Crystal & Symmetry & Case & Functional & Remark & Result & observed \\
\hline
LiAg7 & Fm-3m, No. 225 & magnesium-on-silver substitution (Mg_{Ag}) (next to 12 Ag), sublattice concentration 1/28 & DFT-PBEsol & doubtful: it includes the strain energy of another functional's geometry & substitutional energy -0.79 eV & - \\
SnSi7C6Ge2 & Pm & Fe substituting for Si (site 6 of 7), 14.3% Fe & DFT-PBEsol & - & DOS within ~0.4 eV of EF 0.213 states/eV per atom; spin polarization ratio near the Fermi energy -28.97 % & - \\
Mg2PCl & P-6m2, No. 187 & sulfur-on-chlorine substitution (S_{Cl}), sublattice concentration 1/8 & DFT (LDA) & doubtful & total spin magnetic moment of the cell 0.141 Bohr magnetons; maximum local spin moment 0.017 Bohr magnetons & - \\
Cr4Mo3WN8 & P-3m1 & - & DFT-PBEsol & doubtful & enthalpy of formation -0.63 eV/atom & - \\
(1 1 0) B19 MoIr surface & - & 4.7 Å slab & DFT-PBE & - & surface energy 2.98 J/m^2 & - \\
HfZrCrN3 & P3m1, No. 156 & - & rSCAN & - & DOS within ~0.4 eV of EF 0.300 states/eV per atom; spin polarization ratio near the Fermi energy -10.26 %; maximum local spin moment 2.407 Bohr magnetons & - \\
PbFCl-type BaFCl & - & - & DFT-PBE & - & cell parameter a 4.443 angstrom; unit cell dimension c 7.346 angstrom & a = 4.394 Å \\
YVO4 & I41/amd & - & LDA+U & - & theoretical lowest direct band-gap energy E_dir 3.013 eV & optical gap 4.0 eV (approximate absorption edge) \\
GaAl2PAs2 & Cm, No. 8 & tellurium-on-phosphorus substitution (Te_{P}), doped with 11.1% tellurium & optB88-vdW & - & theoretical largest gap near EF 1.582 eV; theoretical HOMO-LUMO energy gap ΔEHL 0.000 eV & - \\
In3GaAl2N6 & P3m1, No. 156 & silicon-on-nitrogen substitution (Si_{N}) (next to 3 Al and 1 In), sublattice concentration 1/18 & HSEsol & - & theoretical largest gap near EF 0.517 eV; theoretical HOMO-LUMO energy gap ΔEHL 0.000 eV; total spin magnetic moment of the cell 1 Bohr magnetons; maximum local spin moment 0.211 Bohr magnetons & - \\
molybdenum phosphide & P3m1, No. 156 & - & DFT-r2SCAN & - & DOS within ~0.4 eV of EF 0.393 states/eV per atom & - \\
FeSi-type PtAl & - & - & DFT (LDA) & doubtful & DOS within ~0.2 eV of EF 0.182 states/eV per atom & - \\
CoSO & P3m1, No. 156 & - & rev-vdW-DF2 & - & DOS within ~0.2 eV of EF 0.994 states/eV per atom; ⟨vF⟩ 1.949 10⁵ m/s & - \\
(1 1 1) AuCu3-type ScPd3 surface & - & 9.1 Å slab & WC & doubtful: it includes the strain energy of another functional's geometry & surface energy 1.76 J/m^2 & - \\
niobium phosphide & I41md, No. 109 & neutral niobium vacancy (V_{Nb}), supercell size: 36 atoms, chemical potential limit: P-rich & PET-MAD-S 1.6+D3(BJ) (machine-learned potential) & - & formation energy 1.24 eV & - \\
(1 0 0) pyrite-type palladium diselenide surface & - & 12.4 Å slab & DFT-PBEsol & - & surface energy 0.35 J/m^2 & - \\